First-principles data

formula & symmetry & case & experiment & functional & remark & computed smallest direct gap [eV] \\
\hline
beta-cristobalite silicon(IV) oxide & I-42d, tetragonal & -0.5% biaxial strain in the (001) plane & unstrained SiO2 (P42/mnm): optical gap = 8.75 eV (single crystal, 290 K, optical absorption threshold) & HSE06@PBE & - & 7.566 \\
molybdenum(IV) selenide & - & freestanding sheet & - & DFT-HSE06 & - & 1.897 \\
bismuth(III) oxybromide & Pnma, orthorhombic & - & BiOBr (P4/nmm): smallest direct gap = 3.0 eV (293 K, optical absorption) & PBEsol+D3 & - & 2.771 \\
spinel cadmium indium oxide & - & - & - & DFT-r2SCAN & - & 1.495 \\
Al$_{5}$GaInAs$_{7}$ & Cm, #8 & under uniaxial strain of +2% in the [010] direction & - & vdW-DF-C09 & - & 1.091 \\
Zn$_2$SSe & P3m1, trigonal & at 1 GPa & - & GLLB-SC & - & 2.812 \\
germanium & - & - & - & LAK & - & 0.180 \\
KHClF & Ima2 & - & - & DFT-HSE06 & - & 6.691 \\
WSeTe & P-6m2, hexagonal & - & - & HSE06@PBE & - & 1.085 \\
TiGeO$_4$ & Cmmm, orthorhombic & -1% biaxial strain in the (100) plane & - & PBE+U & - & 1.299 \\
In$_6$Se$_7$ & P2$_1$/m, monoclinic & +1.6% uniaxial strain along [010] & unstrained In6Se7 (P21/m): smallest direct gap = 0.81 eV (20 K, microthermoreflectance) & DFT-HSE06 & - & 0.504 \\
CuAu$_2$TeS$_3$I & Cm, monoclinic & on the lattice of CuAg2TeS3I & - & DFT-PBE & doubtful & 0.400 \\
Zn2GaAl3O8 & Cm & -2% uniaxial strain along [001] & - & DFT (LDA) & - & 2.138 \\
MgCdTe$_2$ & P3m1, trigonal & - & - & DFT (LDA) & - & 1.438 \\
wurtzite GaSb & P63mc & - & GaSb (P63mc): band gap = 0.84 eV (nanostructure, monochromated valence EELS onset) & DFT-r2SCAN & - & 0.381 \\
CaMgS2 & P4/mmm & - & - & DFT (LDA) & - & 2.290 \\
ZnBi$_2$GeO$_6$ & R3, rhombohedral & on the lattice of ZnBi2SnO6 & - & HSEsol & - & 4.503 \\
ZnCd$_2$Se$_2$Te & P3m1, trigonal & - & - & GW (G0W0@PBE) & - & 1.026 \\
lead(II) zirconate & I4/m, tetragonal & - & - & DFT-PBEsol & - & 2.267 \\
NaLiGa$_2$Se$_4$ & C222$_1$, orthorhombic & +1.5% uniaxial strain along [010] & - & DFT-PBEsol & - & 1.852 \\
B4SbP3 & P-43m & - & - & DFT-PBEsol & - & 0.825 \\
KCa$_4$AsO$_3$ & P-6m2, hexagonal & -1% biaxial strain in the (10-10) plane & - & HSE06@PBE & - & 2.285 \\
WMoTe$_4$ & P-6m2, hexagonal & - & - & DFT (LDA) & - & 1.016 \\
half-Heusler TiNiSi & - & -3.6% biaxial strain in the (110) plane & - & rev-vdW-DF2 & - & 0.950 \\
2H-WSSe & - & - & WSSe (alloy, P63/mmc): optical gap = 1.77 eV (1 layer, micro-photoluminescence peak) & DFT-HSE06 & - & 2.247 \\
SnGeSe$_2$ & - & freestanding sheet & - & DFT (LDA) & doubtful: the k-points may have missed a band edge, or a crossing of bands & 1.188 \\
CuAu-ordered GaAlN$_2$ & P-4m2, tetragonal & -2% uniaxial strain along [001] & - & GW (G0W0@PBE) & - & 4.396 \\
aluminium antimonide & - & - & smallest direct gap = 2.22 eV (zincblende, 298 K, electroreflectance) & DFT-HSE06 & - & 2.025 \\
In3GaP4 & Cm & - & In0.75Ga0.25P (P63mc): band gap = 1.6 eV (nanostructure, 10 K, photoluminescence assigned to band-to-band emission) & DFT (LDA) & - & 0.435 \\
CdHg2SeTe2 & P3m1 & +3.6% shear strain between [1-100] and [11-20] & - & DFT-HSE06 & doubtful: the gap is so narrow that the bands may be crossed or inverted & 0.167 \\
AuScO$_2$ & P3m1, trigonal & - & - & PBE+D3(BJ) & - & 0.301 \\
aluminium nitride & - & - & band gap = 6.2 eV (adamantine, 300 K) & PW91 & - & 4.080 \\